DFT results

Formula	Space group	Case	Theory	Remark	Result	measured
Li4PtPdGa2	R3m	-	PBE	-	a-axis length 4.299 angstrom; unit-cell parameter c 21.08 angstrom	-
tetragonal Al₅PAs₄	I-4m2	(100)-oriented surface, t_film = 4.0 Å	PBEsol	-	IP 5.7 eV	-
monoclinic ZrHf₂S₆	C2/m	-	PBE+D3(BJ)	-	lowest zone-center optical phonon frequency (negative if imaginary) 54.94 cm⁻¹	-
rhombohedral NbTaLiNaO₆	R3	-	PBE	doubtful: it includes the strain energy of another functional's geometry	Li₂TaNbO₆–Na₂TaNbO₆ mixing energy (R3 endmembers as reference) 16.61 meV/atom	-
alpha-Fe	-	-	EAM (force field)	-	VRH shear modulus G 80.37 GPa; Young's modulus (Voigt–Reuss–Hill average) 207.7 GPa; elastic constant C11 227.7 GPa; elastic constant C12 135.7 GPa; elastic constant C44 116.8 GPa; Poisson's ratio (Voigt–Reuss–Hill average) 0.292	shear modulus 82 GPa (polycrystal, electrolytic), Young's modulus 211 GPa (bcc), C11 230 GPa (single crystal, 300 K), C12 136 GPa (bcc, single crystal, 298 K), C44 118 GPa (bcc, single crystal, 298 K), Poisson's ratio 0.28 (α, 293 K)
CsGaTeS	Cc	-	PET-OMat-S+D3(BJ) (machine-learned potential)	-	V/N 36 Å^3/atom	-
rhombohedral GeSb₂SeTe₃	R3m	two-dimensional crystal, 1 monolayer	rev-vdW-DF2	doubtful: the gap is so narrow that the bands may be inverted	electron band mass 0.10 m_e	-
MoP	P-6m2	(11-20) surface, 6.5 Å film	optB88-vdW	-	theoretical energy band gap 0.0 eV	bulk MoP (P-6m2): band gap 0 eV (a metal, no gap)
trigonal Zr₂HfCN₂	P3m1	neutral zirconium vacancy (V(Zr)) (next to 3 C and 3 N), 24-atom supercell, referenced to the pure elements	BLYP	doubtful: it includes the strain energy of another functional's geometry	defect formation energy 3.8 eV	-
tetragonal PdBi₂	-	-	r2SCAN	-	mean density of states in a window of roughly ±0.2 eV centred on EF 0.408 states/eV per atom; mean Fermi speed 8.787 10⁵ m/s	-
Ru7Rh3	P3m1	Fe substituting for Rh (site 2 of 3), 16.7% Fe	PBEsol	doubtful	net spin magnetisation per cell 1.604 μ_B; maximum atom-resolved spin moment 1.925 μ_B	-
PdTa2S5Se	Cm	sheet, 2 layers	PBE+D3(BJ)	-	cleaving energy 0.5 J m⁻²	-
rhombohedral CrTiC₂	R-3m	(11-20)-oriented surface, t_film = 7.3 Å	SevenNet-l3i5 (machine-learned potential)	-	surface energy 2.6 J m⁻²	-
SrPbRuFeO6	F-43m	-	PBE	doubtful	net magnetic moment μ 0.7 Bohr magnetons per atom	-
tetragonal BiOBr	-	two-dimensional crystal, 2L	r²SCAN+D3(BJ)	-	IP 7.4 eV	BiOBr (P4/nmm): ionisation energy 5.94 eV (as-prepared powder, UPS)
tetragonal Cs₂BrCl	P4/mmm	-	PBEsol	-	ε(0) 9	-
rhombohedral InBNSb	R3m	(11-20)-oriented surface, t_film = 9.0 Å	PBEsol	-	work function Φ 4.4 eV	-
rhombohedral IrRu₃O₈	R-3	oxygen-site chlorine (Cl(O)) (next to 3 Ru), substituted fraction x = 1/16	r²SCAN+SOC	-	mean density of states in a window of roughly ±0.4 eV centred on EF 0.513 states/eV per atom	-
monoclinic MoTaS₄	C2/m	two-dimensional crystal, 1 monolayer	PBE+D3(BJ)	-	E_f -1.0 eV per atom	-
monoclinic SnZrS₂Se₂	P2/m	two-dimensional crystal, 2L	PBE+D3(BJ)	-	work function Φ 6.1 eV	-
Nb3Au2	I4/mmm	(001) surface, 7.6 Å film	LDA	-	work function Φ 5.1 eV	-
trigonal In₃As₂Sb	P3m1	(11-20)-oriented surface, t_film = 6.6 Å	PBEsol	-	surface energy 0.5 J m⁻²	-
tetragonal SnZrBa₂O₆	P4/mmm	neutral oxygen vacancy (V(O)) (next to 2 Zr), 30-atom supercell, referenced to the pure elements	PBEsol	doubtful: it includes the strain energy of another functional's geometry	defect formation energy 6.7 eV	-
tetragonal SiC	I4/mmm	neutral antisite silicon on the carbon sublattice (Si(C)), biaxial ε∥ = +2% on (001), 32 atoms/cell	MS2	-	mean density of states in a window of roughly ±0.4 eV centred on EF 0.139 states/eV per atom	-
tetragonal Sn₄PbSe₅	I4/mmm	-	PBE	doubtful: it includes the strain energy of another functional's geometry	E_f -0.4 eV per atom	-
orthorhombic V₃TiO₈	Cmmm	oxygen-site nitrogen (N(O)) (site 3 of 3), substituted fraction x = 1/16	HSEsol	-	net spin magnetisation per cell 5 μ_B; maximum atom-resolved spin moment 1.104 μ_B	-
rhombohedral Ag₂Li₇N₃	R-3m	-	PET-MAD-S 1.6 (machine-learned potential)	-	VRH shear modulus G 37.81 GPa; Young's modulus (Voigt–Reuss–Hill average) 94.83 GPa; elastic constant C11 109.7 GPa; elastic constant C12 36.17 GPa; elastic constant C13 16.11 GPa; elastic constant C33 245.6 GPa	-
hexagonal CoRh	P-6m2	at a (0001) biaxial strain of +2%	PBEsol	-	mean density of states in a window of roughly ±0.4 eV centred on EF 1.240 states/eV per atom; spin polarization near EF -8.05 %; maximum atom-resolved spin moment 1.929 μ_B	-
trigonal ZnMgSe₂	P3m1	-	LDA	-	electron band mass 0.12 m_e	-
MgGePAs	R3m	(11-20) surface, 4.0 Å film	PBEsol	-	surface energy 0.3 J m⁻²	-
orthorhombic Hf₂SnO₆	C222	-	RPBE	-	V/N 25 Å^3/atom	-
rhombohedral BiNbLi₂O₆	R-3	-	PBEsol	without LO-TO splitting	ω_max(Γ) 747 cm⁻¹	-